Computed values

[LDA] SiTe2 (Ibam), at 6 GPa: volume per atom = 25.4 Å³ per atom
[HSE06] hR24-WB3: volume per atom = 9.1 Å³ per atom
[PET-OMat-S (machine-learned potential)] GeSi2 (P3m1), uniaxially strained by +2.4% along [0001]: volume per atom = 21.8 Å³ per atom
[TM] MoP (Cmcm): volume per atom = 13.7 Å³ per atom; vs experiment: MoP (P-6m2): volume = 14.35 Å³/atom (diffraction)
[LDA] Zn4SnS5 (I4/mmm): volume per atom = 16.9 Å³ per atom
[r2SCAN] Sn2Cu (I4/mcm): volume per atom = 20.8 Å³ per atom
[r²SCAN+rVV10] ZrHf2SSe5 (P3m1), 1 GPa: volume per atom = 24.2 Å³ per atom
[PBEsol] Cu2AsTe (P-6m2): volume per atom = 17.6 Å³ per atom
[r²SCAN+SOC] TiMoSi4 (P4/mmm): volume per atom = 13.7 Å³ per atom
[r2SCAN] chalcopyrite CdSiP2, under biaxial strain of -1% in the (100) plane: volume per atom = 21.0 Å³ per atom
[r²SCAN+rVV10] Sn2PtSe6 (P-31m), under biaxial strain of +0.75% in the (0001) plane: volume per atom = 25.4 Å³ per atom
[SevenNet-0 (machine-learned potential)] Al2Si2SO5 (Cm): volume per atom = 12.2 Å³ per atom
[PET-OMat-S (machine-learned potential)] Ta2Ru (P-3m1): volume per atom = 16.6 Å³ per atom
[r2SCAN] V3Cu2 (I4/mmm): volume per atom = 12.5 Å³ per atom
[LAK] BaSrN6Cl2 (Pm): volume per atom = 18.5 Å³ per atom
[AM05] Ta2CB (P-6m2): volume per atom = 13.4 Å³ per atom
[r2SCAN] Y2C3N6 (C2/m): volume per atom = 12.7 Å³ per atom
[MACE-MPA-0 (machine-learned potential)] HfCr2N (P4/nmm): volume per atom = 12.1 Å³ per atom
[HSE06] RuPdNi2 (P4/mmm) (remark: doubtful: a missing or small moment may come from starting with too little spin, or none): volume per atom = 12.3 Å³ per atom
[r2SCAN] WMoPt2Al4 (Pmmm): volume per atom = 14.9 Å³ per atom
[vdW-DF2] CuSiP2 (I-42d): volume per atom = 19.4 Å³ per atom
[HSE06] Cd2HgZn3O6 (P3m1): volume per atom = 14.3 Å³ per atom
[LDA] WAgNi4 (F-43m): volume per atom = 11.6 Å³ per atom
[PBEsol] Zr4CN (I-4m2): volume per atom = 16.5 Å³ per atom
[PET-OMAD-S (machine-learned potential)] CsNaAuBi (Ama2): volume per atom = 37.0 Å³ per atom
[r²SCAN+rVV10] Fr3TeS (P-6): volume per atom = 47.5 Å³ per atom
[PBEsol+D3(BJ)] InAlPSb (Pmm2): volume per atom = 26.2 Å³ per atom
[rSCAN] Ti2SiGe (Cmmm): volume per atom = 15.2 Å³ per atom
[rigid-ion Morse (force field)] Sr6ZrO8 (Fm-3m): volume per atom = 17.7 Å³ per atom
[PBEsol] Ga3B2P3Sb2 (R3m): volume per atom = 19.2 Å³ per atom
[PBEsol] WPt2 (Immm): volume per atom = 15.0 Å³ per atom
[PET-MAD-S 1.6 (machine-learned potential)] ZrTi3Au4 (P4mm): volume per atom = 17.7 Å³ per atom